Calculated properties

crystal & space group & case & method & remark & result & measured \\
\hline
Sc2NiPtSb2 & P-4m2 & - & hybrid DFT (HSE06) & doubtful: it includes the strain energy of another functional's geometry & energy relative to the composition-weighted average of ScPtSb and ScNiSb in their F-43m forms 15.90 meV per atom & - \\
COTi2 & P4/mmm, tetragonal & - & hybrid DFT (HSE06) & - & softest optical mode frequency at q = 0 (negative if unstable) 251.8 cm^-1 & - \\
Rh3Sr2Zn & R-3m, rhombohedral & - & PET-MAD-S 1.6 (machine-learned potential) & - & B_0 97 GPa & - \\
LiAgF2 & P63/mmc & - & DFT (r2SCAN) & - & ρ 5.821 g/cm3; mean NN distance 2.139 Å; a-axis length 2.965 Å; c-axis length 11.45 Å; mean distance between the lithium site and the 6 closest atoms 2.031 Å & - \\
AlGaN3Sc & I4mm, tetragonal & uniaxial ε_[001] = +1.6%, ε_⊥ = 0 & PBE0 & - & calculated lowest direct bandgap 2.775 eV & - \\
Ruddlesden-Popper Sr2TiO4 & I4/mmm & - & DFT-PBEsol & - & maximum zone-centre vibrational frequency of the computational cell 814.0 cm^-1 & - \\
PbSeSnTe & Amm2, orthorhombic & -1% biaxial strain parallel to (010) & DFT (LDA) & - & V/N 28 Å3/atom & - \\
As5BGa2In2 & I-4m2, tetragonal & - & GAM & - & C44 41.02 GPa; ν (Hill average) 0.235; empirical-model Hv 5.233 GPa; v_L (polycrystal) 4.428 km/s; aggregate shear-wave velocity V_S 2.606 km/s; Debye temperature (elastic) 295.8 K & - \\
AgCa3Ga2 & P4/mmm, tetragonal & - & DFT (LDA) & - & calculated E_g 0.0 eV & - \\
Cd3Mg2S5 & Cm, monoclinic & - & RS-DDH & - & calculated E_g 3.2 eV & - \\
CrRbS2 & R3m, rhombohedral & +2% biaxial strain parallel to (10-10) & rVV10+U & - & calculated E_g 1.3 eV & - \\
Cs2Li2SSe & P4mm, tetragonal & - & DFT-PBEsol & doubtful & electron band mass 0.61 m0 & - \\
CoNb2Ni3 & R-3m, rhombohedral & at 2.5 GPa & DFT (r2SCAN) & without LO-TO splitting & highest Γ-point phonon frequency 397 cm^-1 & - \\
MoNbPtRu & Pmmm, orthorhombic & - & DFT-PBEsol & without LO-TO splitting & highest Γ-point phonon frequency 234 cm^-1 & - \\
CuGaSeTe & I212121 & +2.4% biaxial strain in the (100) plane, other dimensions held & PBEsol0 & - & calculated E_g 1.5 eV & CuGaSeTe (I-42d): band gap = 1.5 eV (film, optical transmittance and reflectance) \\
Al3Rh4W & P4/mmm, tetragonal & - & DFT (r2SCAN) & - & DOS near E_F (about ±0.2 eV) 0.298 states/eV per atom & - \\
Li3Lu2ScTe6 & P-31m & - & WC & - & V/N 26 Å3/atom & - \\
zinc blende CdS & - & +2.4% uniaxial strain parallel to [111] & hybrid DFT (HSE06) & - & calculated lowest direct bandgap 1.723 eV & unstrained CdS (sphalerite, F-43m): band gap = 2.42 eV (298 K) \\
Ge2W & I4/mmm, tetragonal & - & SOGGA11 & without LO-TO splitting & highest Γ-point phonon frequency 251 cm^-1 & - \\
Ge3Si7 & Imm2, orthorhombic & - & DFT-PBEsol & - & V/N 21 Å3/atom & - \\
C2Ta3Ti & P3m1, trigonal & - & HISS & without LO-TO splitting & highest Γ-point phonon frequency 696 cm^-1 & - \\
AgSbTe & C2/c & - & DFT-PBEsol & - & shear modulus (VRH average) 20.80 GPa; Hill-averaged Young's modulus 52.62 GPa; ν (Hill average) 0.265; v_L (polycrystal) 2.965 km/s; aggregate shear-wave velocity V_S 1.677 km/s; Debye temperature (elastic) 185.7 K & - \\
LuO2 & C2/m, monoclinic & - & hybrid DFT (HSE06) & - & calculated lowest direct bandgap 5.963 eV & - \\
AlNaS2 & R-3m, rhombohedral & - & DFT (r2SCAN) & doubtful & direction-averaged hole mass m_h (harmonic mean) 0.795 m0 & - \\